| crystal | space group | system | theory | remark | result | experimental value |
|---|---|---|---|---|---|---|
| ScAg2F5 | Immm, #71 | at 6 GPa | N12 | - | mean electronic relative permittivity 2.964; long-wavelength refractive index (mean over directions) 1.722 | - |
| Pd2MgCaGe2 | P-3m1, #164 | - | DFT-HSE06 | doubtful: it includes the strain energy of another functional's geometry | formation energy -0.75 eV per atom | - |
| YLaSeTe | R3m, #160 | - | DFT-r2SCAN | - | density of states within about 0.2 eV of the Fermi level 0.424 states/eV per atom; mean Fermi velocity 4.250 10⁵ m/s; Drude plasma energy (mean over directions) 2.834 eV; Drude plasma energy (in the basal plane) 3.257 eV; Drude plasma energy (along c) 1.699 eV; resistivity times mean free path, ρλ (mean over directions) 32.92 10⁻¹⁶ Ω m² | - |
| SnBaN2 | I-42d, #122 | - | r2SCANh | - | calculated band gap 2.60 eV | - |
| GaAl2YN4 | Pm, #6 | - | DFT-HSE06 | - | formation energy -1.12 eV per atom | - |
| PtRu3Mo2W2 | Cmm2, #35 | - | DFT-PBEsol | - | density 15.09 g/cm³; mean distance to the nearest neighbour 2.690 Å; lattice constant a 5.541 Å; lattice constant b 8.846 Å; lattice constant c 4.750 Å; mean distance from the Ru site to its 12 nearest neighbours 2.742 Å | - |
| Al4In2P3As3 | P3m1, #156 | - | DFT-r2SCAN | - | formation energy -0.56 eV per atom | - |
| Ga5InSb6 | R3, #146 | +1% biaxial strain in the (0001) plane | DFT (LDA) | - | calculated band gap 0.00 eV | - |
| GaAl3Mn4La2C2 | I4mm, #107 | - | MACE-MPA-0 (machine-learned potential) | - | shear modulus (Hill average) 73.12 GPa; Young's modulus (Hill average) 178.0 GPa; highest zone-centre vibration of the computed cell 511.1 cm⁻¹; energy of mixing from LaMn2Al2C and LaMn2Ga2C in the P4/mmm structure -0.644 meV/atom; Poisson's ratio (Hill average) 0.217; longitudinal speed of sound in a polycrystal 5.766 km/s | - |
| Pt2NiIn | P4/mmm | - | r2SCAN+SOC | - | net magnetic moment 0.20 μB per atom | - |
| YIn3Sc3N7 | R3m, #160 | - | DFT-PBEsol | - | lowest optical phonon at the zone centre (negative if imaginary) 60.16 cm⁻¹; mean electronic relative permittivity 9.220; lattice thermal conductivity across the c axis at 300 K 9.291 W/(m K); long-wavelength refractive index (mean over directions) 3.036 | - |
| MoSe2 | R-3m, #166 | - | r2SCAN+rVV10 | without LO-TO splitting | highest zone-center phonon frequency 303 cm⁻¹ | MoSe2 (monolayer, P63/mmc): highest zone-centre phonon = 355.1 cm⁻¹ (monolayer, 4 K, near-resonant Raman) |
| Ta4N3 | I4/mmm, #139 | +0.8% uniaxial strain along [001] | DFT (LDA) | - | density of states within about 0.2 eV of the Fermi level 0.322 states/eV per atom; energy relative to the unstrained cell 1.482 meV/atom; uniaxial stress, positive in tension 5.100 GPa | - |
| CdZnMg4S6 | C2/m, #12 | - | DFT-r2SCAN | - | shortest distance from Zn to its first shell of neighbours 2.583 Å; longest distance from Zn to its first shell of neighbours 2.586 Å | - |
| C3BrN | P21/m, #11 | - | DD-r2SCANH | - | calculated smallest direct gap 6.519 eV | - |
| YAgSe2 | C2/m | - | DFT-PBEsol | - | volume 24.8 Å³ per atom | - |